BaS6Ta2 (P-31m) by HSE12s => Debye temperature ΘD from the average sound velocity 188.9 K
Si7Sn (Amm2), +1.5% uniaxial strain along [001] by PBEsol (remark: without LO-TO splitting) => highest Γ-point phonon frequency 482 cm-1
I6Na2Te (P-31m) by optB88-vdW => hole effective mass (harmonic mean over directions) 1.042 mₑ
InS (Pnnm), -4.5% biaxial strain in the (010) plane, other dimensions held by r2SCAN => εs 15.4
Be2Hg3Se5 (R3m) by SevenNet-0 (machine-learned potential) => second-order elastic constant C44 11.02 GPa, Voigt-Reuss-Hill Poisson ratio ν_VRH 0.393, vL (polycrystal) 3.190 km/s, polycrystalline transverse sound velocity 1.342 km/s, Debye temperature ΘD from the average sound velocity 154.5 K
CsScCdBr6 (P312) by GAM (remark: doubtful) => average electron effective mass 1.35 mₑ
B11 TiAg (P4/nmm), +1.6% uniaxial strain along [110] by HISS => volume per atom 17.3 Å³/atom; vs expt.: unstrained TiAg (P4/mmm): volume = 17.17 Å³/atom (diffraction)
BaHfO5Si (C2/c) by PBEsol => average electron effective mass 0.74 mₑ
BiMoN3 (Cmcm) by WC => volume per atom 14.3 Å³/atom
Ag2LaSi2 (I4/mmm) by PBEsol (remark: without LO-TO splitting) => highest Γ-point phonon frequency 431 cm-1
GeMoSi (P3_212), +1.5% biaxial strain in the (0001) plane by r²SCAN+D3(BJ)-ATM => volume per atom 14.3 Å³/atom
F6GaY (Fm-3m) by MS-B86bl => ΔEf -3.25 eV/atom
CdF6RbSc (P312) by PBEsol => εs 6.1
Ba2O6SnTa (P4/mmm), at 8 GPa by HSE06 => theoretical bandgap energy 0.00 eV
NbSi4C5 (I-4) by r2SCAN => crystal density 3.959 g/cm3, mean NN distance 1.913 angstrom, length of lattice vector a 7.033 angstrom, cell parameter along the c axis 4.499 angstrom, ⟨dNN⟩ (Nb site, 4-fold coordination) 2.083 angstrom
chlorargyrite (AgCl) by vdW-DF3-opt2 => volume per atom 21.0 Å³/atom; vs expt.: volume = 21.33 Å³/atom (diffraction)
Pt6SnZr (Fm-3m) by r2SCAN => B0 232 GPa
FLuSe (P6_3/mmc) by r2SCAN => theoretical bandgap energy 2.42 eV
Ca2ZnCd3Ga2Al2 (C2) by PBEsol => volume per atom 21.0 Å³/atom
P2Pt (Pa-3), on the lattice of PtAs2 by PBEsol => theoretical direct band gap 1.061 eV
Ba2CoCu2O2Se2 (I4/mmm) by PBEsol => polycrystalline transverse sound velocity 2.365 km/s, Debye temperature ΘD from the average sound velocity 302.3 K
F6NiRh (R-3), +2.4% biaxial strain in the (0001) plane, other dimensions held by LDA => net magnetization 0.34 μB/atom
NiTa3 (P4/mmm) by rev-vdW-DF2 (remark: doubtful) => electronic density of states near the Fermi level (within about 0.2 eV) 0.964 states/eV per atom, average Fermi velocity 2.861 10⁵ m/s
BiCu2Hg (Pmmn) by HSE06 => theoretical bandgap energy 0.00 eV